First-principles data

Task: estimate the WC result for monoclinic NiCoFe (space group P2/m, #10) (+0.8% strain applied along the [001] axis).
Answer: net magnetic moment μ 1.63 μB/atom
Experiment gives unstrained Fe0.3333Co0.3333Ni0.3333 (alloy, Fm-3m) a saturation moment per atom of 1.7 μB (5 K, SQUID magnetometry).

Task: estimate the PBE result for triclinic Cu3NiIr2Co2 (space group P1, #1).
Answer: net magnetic moment μ 0.55 μB/atom

Task: estimate the LDA result for hexagonal Ti2Co2SiGe (space group P-6m2, #187) (in the Co2Ni2SiGe lattice).
Answer: net magnetic moment μ 0.00 μB/atom

Q: What does PBE give for AgCo (space group R-3m)?
A: The net magnetic moment μ is 0.85 μB/atom.

Task: estimate the PBE result for MnFePtNi (space group Pmmm).
Answer: net magnetic moment μ 1.81 μB/atom

Q: What does PBE give for tetragonal Y2TbO4Cl (space group P4/mmm, #123) (at 3 GPa)?
A: The net magnetic moment μ is 0.76 μB/atom.

Q: What does HSE06 give for orthorhombic OsK2Cl4Br2 (space group Imm2, #44) (at 2 GPa)?
A: The net magnetic moment μ is 0.22 μB/atom.

Task: estimate the PBEsol result for tetragonal PdCo3Fe4 (space group P4/mmm, #123).
Answer: net magnetic moment μ 2.06 μB/atom

Task: estimate the PBE result for rhombohedral Mn3NiLi2O8 (space group R-3m, #166) ((0001) in-plane biaxial strain of +1%, no out-of-plane cell relaxation) (remark: not the ground state).
Answer: net magnetic moment μ 0.79 μB/atom
Experimentally, unstrained LiNi0.5Mn1.5O4 (cation-ordered cubic spinel, P4332) has a saturation moment per atom of 0.4571 μB (powder, 2 K, VSM magnetization isotherm).

Task: estimate the WC result for MnCdTe2 (space group R3m) (remark: not the ground state).
Answer: net magnetic moment μ 1.25 μB/atom

Task: estimate the PBEsol result for hexagonal Al3PdNiNd (space group P6_3/mmc, #194) ((0001) in-plane biaxial strain of -1.5%, no out-of-plane cell relaxation).
Answer: net magnetic moment μ 0.56 μB/atom

Q: What does PBE give for hexagonal RuVSi (space group P-62m, #189) (in the MoRuSi lattice)?
A: The net magnetic moment μ is 0.18 μB/atom.

Q: What does PBE give for tetragonal RuHfPb2O6 (space group I4/m, #87) ((110) biaxial strain, ε = +2.4%)?
A: The net magnetic moment μ is 0.20 μB/atom.

Q: What does PBEsol give for orthorhombic Fe2Cr (space group Fmmm, #69) ((001) biaxial strain, ε = +1%)?
A: The net magnetic moment μ is 0.00 μB/atom.

Q: What does PBEsol give for orthorhombic MnVB (space group Fmmm, #69) (in the NbMnB lattice)?
A: The net magnetic moment μ is 0.29 μB/atom.

Q: What does r2SCAN give for rhombohedral copper chromium disulfide (space group R3m, #160) ((0001) biaxial strain, ε = +2%)?
A: The net magnetic moment μ is 0.75 μB/atom.